DFT results

Compound & Space group & System & Functional & Remark & Result & lab value \\
\hline
NiPS3 & C2/m & +3% biaxial strain in the (001) plane & PBEsol+U & - & largest spin moment on one atom 1.406 μB & unstrained NiPS3 (monoclinic layered honeycomb, C2/m): ordered moment 1.05 μB (for Ni, quoted from earlier experiment) \\
TiSiC$_2$ & #46 & - & DFT-PBEsol & doubtful & mean electronic relative permittivity 13.00 & - \\
double perovskite Sr$_2$NiMoO$_6$ & #87 & under uniaxial strain of +2% in the [100] direction & PET-OMat-S (machine-learned potential) & - & energy relative to the unstrained cell 2.621 meV/atom; uniaxial stress, positive in tension 3.321 GPa & - \\
BiNb$_2$SbS$_4$ & #164 & under biaxial strain of -1% in the (0001) plane & PET-OMat-S (machine-learned potential) & - & energy relative to the unstrained cell 2.836 meV/atom; mean in-plane stress, positive in tension -2.138 GPa & - \\
HfZrTi$_2$O$_8$ & #21 & under uniaxial strain of -1% in the [010] direction & DFT-PBEsol & - & lattice constant a 5.508 Å; lattice constant b 9.984 Å; lattice constant c 5.508 Å; density 5.410 g/cm³; mean distance to the nearest neighbour 1.976 Å; shortest distance from O to its first shell of neighbours 1.959 Å & - \\
Ti$_3$Pt$_3$Ge$_2$Si & #119 & - & DFT-PBE & doubtful & mean electron effective mass 0.56 electron masses & - \\
Na$_2$TaNbO$_6$ & #25 & P = 6 GPa & DFT-PBEsol & doubtful & mean electron effective mass 0.40 electron masses & - \\
AuCl & P63mc & - & PBE+D3 & - & lowest optical phonon at the zone centre (negative if imaginary) -71.25 cm⁻¹ & - \\
Na$_2$PtO$_2$ & #71 & under uniaxial strain of +0.5% in the [001] direction & DFT-PBEsol & - & volume 13.6 Å³ per atom & unstrained Na2PtO2 (Immm): volume 13.71 Å³/atom (diffraction) \\
ordered In$_{0.25}$Ga$_{0.75}$As & #215 & under biaxial strain of +2.4% in the (001) plane & PET-OMAD-S+D3(BJ) (machine-learned potential) & - & energy relative to the unstrained cell 7.066 meV/atom; mean in-plane stress, positive in tension 1.976 GPa & - \\
ordered Mg$_{0.5}$Zn$_{0.5}$O & #166 & under uniaxial strain of -2% in the [0001] direction & DFT (LDA) & - & theoretical band gap 2.70 eV & Mg0.5Zn0.5O (alloy): band gap 4.5 eV (film) \\
Nb$_2$Mo$_2$S$_5$Se$_3$ & - & sheet, isotropic in-plane strain of +1% & revPBE & - & density of states within about 0.2 eV of the Fermi level 0.543 states/eV per atom & - \\
Ni$_2$In$_2$SnSb & #115 & - & DFT-PBEsol & - & density 8.279 g/cm³; mean distance to the nearest neighbour 2.662 Å; lattice constant a 4.373 Å; lattice constant c 6.161 Å; mean distance from the Ni site to its 8 nearest neighbours 2.675 Å & - \\
ordered Mg$_{0.4}$Zn$_{0.6}$O & #119 & under uniaxial strain of +0.75% in the [001] direction & rigid-ion Morse (force field) & - & volume 11.8 Å³ per atom & - \\
Sb$_2$S & #129 & - & PBE+D3(BJ) & - & density of states within about 0.2 eV of the Fermi level 0.515 states/eV per atom & - \\
Al$_2$InGaS$_6$ & #187 & - & MACE-MPA-0 (machine-learned potential) & - & elastic constant C44 34.30 GPa; Poisson's ratio (Hill average) 0.392 & - \\
ordered GaSe$_{0.75}$S$_{0.25}$ & #156 & - & DFT (LDA) & doubtful: it includes the strain energy of another functional's geometry & formation energy -0.59 eV per atom & - \\
BaHgFeAs2 & F222 & - & RPBE & - & net magnetic moment 0.00 μB per atom & - \\
24R-SiC & - & under biaxial strain of +0.5% in the (0001) plane & Tersoff (force field) & - & volume 10.4 Å³ per atom & unstrained SiC (24-layer polytype, R3m): volume 10.37 Å³/atom (diffraction) \\
ordered Ga$_{0.25}$Al$_{0.75}$As & #38 & - & DFT (LDA) & - & theoretical band gap 0.97 eV & Ga0.25Al0.75As (alloy, F-43m): band gap 2.0 eV (300 K, indirect, Schottky barrier photoresponse) \\
ilmenite-type LiTaO$_3$ & - & - & vdW-DF-cx & without LO-TO splitting & highest zone-center phonon frequency 777 cm⁻¹ & - \\
In$_4$Sb$_3$N & #215 & - & DFT-PBE & - & formation energy 0.12 eV per atom & - \\
Sb$_2$Te$_3$ & - & sheet, isotropic in-plane strain of +2% & DFT-PBE & without LO-TO splitting & highest zone-center phonon frequency 161 cm⁻¹ & - \\
CoNi$_6$Al & #123 & - & MACE-MPA-0 (machine-learned potential) & - & formation energy -0.20 eV per atom & - \\
Zn$_2$SnGeO$_6$ & #146 & under biaxial strain of +2.25% in the (0001) plane & DFT-PBE & - & energy relative to the unstrained cell 11.79 meV/atom; mean in-plane stress, positive in tension 7.600 GPa & - \\
Ta$_3$W$_3$N$_4$ & #99 & - & DFT-PBE & - & volume 11.8 Å³ per atom & - \\
ZnLu$_2$S$_4$ & #227 & - & PET-OMAD-S (machine-learned potential) & - & bulk modulus 74 GPa & - \\
ZrSi$_5$Ge$_6$ & #5 & - & DFT-r2SCAN & without LO-TO splitting & highest zone-center phonon frequency 394 cm⁻¹ & - \\
HfTiO4 & Pmmm & - & DFT-r2SCAN & - & theoretical smallest direct gap 2.284 eV & - \\
TiLi$_2$Al & #225 & - & DFT-PBEsol & - & volume 14.5 Å³ per atom & - \\
GaAs & #186 & at the lattice parameters of InAs & DFT-PBEsol & doubtful & elastic constant C44 26.60 GPa; Poisson's ratio (Hill average) 0.050; longitudinal speed of sound in a polycrystal 3.809 km/s; transverse speed of sound in a polycrystal 2.621 km/s; elastic Debye temperature 279.5 K & unstrained GaAs (F-43m): Poisson's ratio 0.24, transverse speed of sound 3.35 km/s (300 K), Debye temperature 350 K; unstrained GaAs (cubic, F-43m): longitudinal speed of sound 5.2 km/s \\
Zn$_4$HfSiO$_8$ & #82 & - & DFT-PBEsol & - & formation energy -2.07 eV per atom & - \\